## Mg$_3$O$_8$Zn$_5$ in P3m1, trigonal, +3% [11$\bar{2}$0]/[0001] shear strain
PBEsol results
direction-averaged hole mass m$_h$ (harmonic mean): 0.906 m_e
strain-induced change in total energy: 1.356 meV per atom
shear component of the stress tensor: 1.223 GPa

## AsNbO$_6$Pb$_2$ in Pmm2, orthorhombic
r2SCAN results
mass per unit volume: 7.568 g/cm³
average distance from each atom to its closest neighbor: 1.989 angstrom
a: 4.048 angstrom
lattice parameter b: 8.168 angstrom
unit-cell parameter c: 4.501 angstrom
As-site bond length averaged over the 5 nearest neighbours: 2.070 angstrom

## YSc2N3 in I4/mmm, -2.25% biaxial strain in the (110) plane
PBEsol results
volume per atom: 11.9 Å3/atom

## rock-salt lead(II) selenide, ε$_{biax}$ = +2% in the (111) plane
RPBE results
volume per atom: 31.7 Å3/atom
lab value: unstrained PbSe (Fm-3m): volume 28.71 Å³/atom (diffraction)

## AsGa$_2$InSb$_2$ in I$\bar{4}$m2, tetragonal, +4.5% [001]/[110] shear strain
WC results
average DOS within approximately ±0.2 eV of the Fermi level: 0.380 states/eV per atom

## Ge$_2$Sb$_2$Se$_5$ in P$\bar{3}$m1, trigonal
PBE+rVV10L results
remark: doubtful: it includes the strain energy of another functional's geometry
enthalpy of formation: -0.27 eV atom⁻¹

## GeIr$_3$Pd$_3$Si$_2$ in P$\bar{6}$, hexagonal
MACE-MPA-0 (machine-learned potential) results
bulk modulus B$_0$: 216 GPa

## manganese metasilicate in R3c, rhombohedral, under 2.5 GPa pressure
PBEsol results
net magnetization: 1.00 μB per atom

## GeO$_8$Si$_3$ in Cmmm, orthorhombic, -1.5% uniaxial strain parallel to [010]
PBE results
longest Si–neighbour distance in the first coordination sphere: 1.837 angstrom
average Poisson strain: 0.134 %

## Ge$_2$Si$_5$Sn in P3m1, trigonal
rev-vdW-DF2 results
average DOS within approximately ±0.2 eV of the Fermi level: 0.122 states/eV per atom

## GaIn$_3$S$_4$ in P3m1, trigonal
PBE+D3(BJ) results
direction-averaged hole mass m$_h$ (harmonic mean): 0.292 m_e

## HfSSe in P3m1, trigonal
rev-vdW-DF2 results
elastic modulus C$_{33}$: 38.63 GPa
elastic modulus C$_{44}$: 11.12 GPa

## lithium calcium silicate in I$\bar{4}$2m, tetragonal, under 10 GPa pressure
PBEsol results
CBM effective mass: 0.52 m_e

## BiO$_6$Sr$_2$Ta in I4/m, tetragonal
SevenNet-l3i5 (machine-learned potential) results
remark: without LO-TO splitting
highest optical phonon frequency at Γ: 749 1/cm

## Sr2TiTaO6 in P4/mmm, +1.5% uniaxial strain along [100]
PBE results
average DOS within approximately ±0.2 eV of the Fermi level: 0.224 states/eV per atom
strain-induced change in total energy: 2.536 meV per atom
uniaxial stress (tension positive): 4.353 GPa

## SrPbHf2O6 in Fm-3m
SCAN results
enthalpy of formation: -3.28 eV atom⁻¹

## ilmenite-type magnesium metasilicate, uniaxially strained by +2% along [0001], zero transverse strain
PET-OMat-S (machine-learned potential) results
lowest Γ-point phonon frequency excluding acoustic modes (imaginary reported as negative): 248.5 1/cm

## BiInLa in I4$_1$md, tetragonal
SevenNet-0 (machine-learned potential) results
remark: doubtful: it relaxed to a cell whose proportions differ from the given one's by over 8%; without LO-TO splitting
highest optical phonon frequency at Γ: 95 1/cm

## platinum silicide in F$\bar{4}$3m, cubic
PET-OMAD-S (machine-learned potential) results
bulk modulus B$_0$: 132 GPa

## B20 manganese monosilicide, +1.6% uniaxial strain parallel to [111]
MACE-MPA-0 (machine-learned potential) results
strain-induced change in total energy: 2.632 meV per atom
uniaxial stress (tension positive): 4.475 GPa

## BeCd$_2$Se$_4$Zn in Pm, monoclinic, ε$_{biax}$ = -0.75% in the (100) plane
PBE results
computed VBM–CBM gap: 0.92 eV

## monoclinic zirconium dioxide
rigid-ion Morse (force field) results
E − E$_{fluorite}$: -12.64 meV per atom

## intermetallic GdCoNi4 in Cmmm, #65, +1% strain applied along the [100] axis
PBEsol results
volume per atom: 13.2 Å3/atom

## In$_4$O$_8$Si in C2/m, monoclinic
r2SCAN results
a: 13.23 angstrom
lattice parameter b: 3.191 angstrom
unit-cell parameter c: 10.10 angstrom
mass per unit volume: 6.040 g/cm³
average distance from each atom to its closest neighbor: 1.965 angstrom
lattice parameter β (conventional cell): 127.4 deg